DFT results

When orthorhombic HfO2 [No. 61] is calculated with HSE06@PBE, the calculated energy band gap is 5.81 eV. In experiments on HfO2 (phase not stated), the band gap is 6.0 eV (gate oxide).

When trigonal CuAlTe2 [No. 156] (under 4 GPa) is calculated with LDA+U, the calculated energy band gap is 0.00 eV. Experiment gives CuAlTe2 (I-42d) at ambient pressure a band gap of 2.06 eV (approximate).

We ran WC on rhombohedral Sc4In3N7 [No. 166] (R-3m configuration, 14% heteroatomic pairs) and found that its calculated energy band gap is 0.46 eV.

We ran r2SCAN on cubic RbKTiCl6 [No. 216] (+1% [001] uniaxial strain) and found that its calculated energy band gap is 2.51 eV.

When trigonal ordered Hf0.5Zr0.5S2 [No. 164] (under biaxial strain of +1.6% in the (0001) plane) is calculated with HSEsol, the calculated energy band gap is 1.51 eV.

When monoclinic FeC2N2Te2 [No. 12] is calculated with r2SCAN+rVV10, the calculated energy band gap is 1.14 eV.

When orthorhombic Cu4PdNiSn2 [No. 25] (-3% (001) biaxial strain, out-of-plane dimension fixed) is calculated with LDA, the calculated energy band gap is 0.00 eV.

When hexagonal Ru5Pt3 [No. 187] (under biaxial strain of +1% in the (0001) plane) is calculated with vdW-DF-C09, the calculated energy band gap is 0.00 eV.

We ran PW91 on orthorhombic Ga4AlP4As [No. 44] (under biaxial strain of +1.6% in the (001) plane) and found that its calculated energy band gap is 1.28 eV.

We ran r2SCANh on monoclinic Si [No. 12] (under biaxial strain of +1.6% in the (001) plane) (remark: doubtful: the step to a band edge, which was taken from another method's bands, may not hold here) and found that its calculated energy band gap is 0.70 eV. When unstrained Si (Fd-3m) is measured, the band gap is 1.11 eV (300 K).

When tetragonal HfSnSi2O8 [No. 119] (-1.5% [001] uniaxial strain) is calculated with PBEsol, the calculated energy band gap is 2.98 eV.

When orthorhombic TaW3S8 [No. 25] (under biaxial strain of -1% in the (010) plane) is calculated with r2SCAN+D3(BJ), the calculated energy band gap is 0.00 eV.

When trigonal In2Ga2SSe3 [No. 156] (under biaxial strain of -1% in the (0001) plane) is calculated with PBE0@PBE, the calculated energy band gap is 1.95 eV.

When trigonal Sn2GeSe6 [No. 162] is calculated with TASK, the calculated energy band gap is 1.04 eV.

When tetragonal Ba2ScTaO6 [No. 123] is calculated with rSCAN, the calculated energy band gap is 1.47 eV. In the lab, Ba2ScTaO6 (Fm-3m) shows a band gap of 4.66 eV (powder, diffuse reflectance).

We ran HSE06@PBE on rhombohedral K4PbCS [No. 160] and found that its calculated energy band gap is 1.76 eV.

We ran HSE06 on orthorhombic CuInO2 [No. 33] (under 8 GPa) and found that its calculated energy band gap is 0.98 eV.

We ran HSE06 on rhombohedral Mn2P2S3Se3 [No. 146] (under biaxial strain of +0.5% in the (0001) plane) and found that its calculated energy band gap is 2.61 eV.

We ran PBE on monoclinic CuGaW2O8 [No. 3] (under biaxial strain of -3% in the (001) plane) and found that its calculated energy band gap is 0.55 eV.

When orthorhombic Ba2TiSnO6 [No. 25] (under biaxial strain of +1.5% in the (001) plane) is calculated with r2SCANh, the calculated energy band gap is 2.97 eV.

When hexagonal AlB3Sb4 [No. 187] is calculated with HSE06, the calculated energy band gap is 0.00 eV.

When TaP [P-6m2] is calculated with WC+SOC, the calculated energy band gap is 0.00 eV. Experiment gives TaP (I41md) a band gap of 0 eV (metallic, no gap).

We ran GW (G₀W₀@PBE) on orthorhombic CdBeSSe [No. 25] and found that its calculated energy band gap is 2.56 eV.

We ran HSE06+D3(BJ) on Li2PdO2 [Immm] and found that its calculated energy band gap is 3.10 eV.

When tetragonal ZnGeO2 [No. 129] (cell parameters taken from SnGeO2) is calculated with LDA, the calculated energy band gap is 1.13 eV.

We ran PBEsol on 4H-SiC [No. 186] ([11-20], [1-100] shear strain component = +2.4%) and found that its calculated energy band gap is 1.91 eV. Experimentally, unstrained SiC (4H polytype, P63mc) has a band gap of 3.26 eV.

We ran AM05 on L12 NbCo3 (under biaxial strain of -3% in the (001) plane) and found that its calculated energy band gap is 0.00 eV.

When trigonal VTa2NbN4 [No. 156] (under 4.5 GPa) is calculated with r2SCAN+rVV10, the calculated energy band gap is 0.00 eV.

When B1 AgCl ([001], [110] shear strain component = +1.5%) is calculated with PW91+SOC, the calculated energy band gap is 0.84 eV. As measured, unstrained AgCl (face-centred cubic, Fm-3m) has a band gap of 3.3 eV.

When trigonal Ge2Sc2O5 [No. 164] (cell parameters taken from Ge2Ga2O5) is calculated with LDA, the calculated energy band gap is 0.31 eV.

We ran HSE06 on orthorhombic ordered Ge0.125Si0.875 [No. 38] (cell parameters taken from SnSi7) and found that its calculated energy band gap is 1.17 eV.

When trigonal ZnZrCSe [No. 156] is calculated with HSE06@PBE, the calculated energy band gap is 1.22 eV.